DFT results

formula	space group	system	experimental value	functional	remark	result
Cs2LiVI6	P-3m1, no. 164	+1% uniaxial strain parallel to [0001]	-	HSE06	-	net spin moment 0.20 μB/atom
Zr9Pd11	I4/m, no. 87	at 16 GPa	-	PBEsol	-	average volume per atom 16.4 A^3/atom
C4H5N3O2	P1	-	-	r2SCAN	-	directional harmonic mean hole mass ⟨1/m_h*⟩⁻¹ 1.721 m₀
cubic VN	-	-	volume 8.82 Å³/atom (293 K, diffraction)	r2SCAN	-	average volume per atom 8.7 A^3/atom
FrKMnF5	Pmmm, no. 47	-	-	HSE06	-	directional harmonic mean hole mass ⟨1/m_h*⟩⁻¹ 2.603 m₀; arithmetic mean of the Voigt and Reuss shear moduli 8.54 GPa; aggregate Young's modulus Y (VRH) 22.67 GPa; largest atomic spin magnetic moment 3.462 Bohr magnetons; VRH Poisson's ratio 0.328; isotropic aggregate V_P 2.826 km/s
MnTaMoIr	P42/mmc, no. 131	-	-	PBEsol	-	average DOS within approximately ±0.4 eV of the Fermi level 0.571 states/eV per atom; spin polarization near E_F 45.98 %; largest atomic spin magnetic moment 3.041 Bohr magnetons; local orbital moment on the most magnetic species 0.078 Bohr magnetons; energy difference ΔE with respect to the F-43m ordered configuration -38.50 meV atom⁻¹
InLaS2	R-3m	-	-	OFR2	-	average DOS within approximately ±0.2 eV of the Fermi level 0.411 states/eV per atom; mean Fermi velocity ⟨v_F⟩ 5.030 10⁵ m/s
MnCoGe	P63/mmc, no. 194	-	-	PBEsol	-	average volume per atom 11.7 A^3/atom
SnGe3Pb6	I-4m2	-	-	PET-OMAD-S (machine-learned potential)	without LO-TO splitting	highest optical phonon frequency at Γ 175 cm⁻¹
MnFeCoNi5	Amm2, no. 38	-	-	LDA	-	net spin moment 1.25 μB/atom
C20H16Br2	P-1	at 1.5 GPa	-	r2SCAN+D3(BJ)	-	CBM effective mass 1.31 m₀
IrCo3	Pm-3m, no. 221	-	-	rMS-RPBEl	doubtful	average DOS within approximately ±0.2 eV of the Fermi level 0.871 states/eV per atom; spin polarization near E_F -36.53 %
CaLi4As2	C2/m, no. 12	at the lattice parameters of CaLi4P2	-	HSE06	-	computed minimum vertical band gap 2.559 eV; directional harmonic mean hole mass ⟨1/m_h*⟩⁻¹ 0.343 m₀
MgC2	P42/mnm, no. 136	(100) in-plane biaxial strain of +3%	-	r2SCANh	-	computed minimum vertical band gap 3.945 eV
Cu2CdSiSe2Te2	Fmm2, no. 42	(100) in-plane biaxial strain of -0.75%	-	HSE06	-	computed minimum vertical band gap 1.215 eV; E(ε) − E(0) 1.000 meV atom⁻¹; mean in-plane normal stress in the tension-positive convention -0.807 GPa
Hf3Sn2	P4/mbm, no. 127	-	-	PBEsol	-	frequency of the lowest Γ-point optical mode (negative values denote imaginary frequencies) 64.81 cm⁻¹
BiInSb2Te6	C2, no. 5	C2 site ordering, fraction of unlike pairs = 54%	-	HSE06	-	average DOS within approximately ±0.4 eV of the Fermi level 0.352 states/eV per atom
CrAg3Te4	P-43m	-	-	TASK	-	net spin moment 0.14 μB/atom
Mg2PdAl	P4/mmm, no. 123	-	-	PBEsol	-	computed band gap E_g 0.00 eV
ordered Mg0.5Cd0.25Hg0.25Te	I-4, no. 82	(001) in-plane biaxial strain of -1.5%	-	HSE06	-	computed band gap E_g 1.93 eV
Ta3W2Mo3	Imm2, no. 44	(010) in-plane biaxial strain of +0.5%	-	r2SCAN	-	average volume per atom 16.6 A^3/atom
CsYCl2Br2	R3m, no. 160	-	-	PET-OMat-S (machine-learned potential)	-	ΔH_f -2.14 eV atom⁻¹
LiAs3O8	C2/m	+1.5% biaxial strain in the (001) plane	-	HSE06	-	computed minimum vertical band gap 2.938 eV
MnBi2O6	P-31m, no. 162	-	-	r2SCAN	-	ΔH_f -1.14 eV atom⁻¹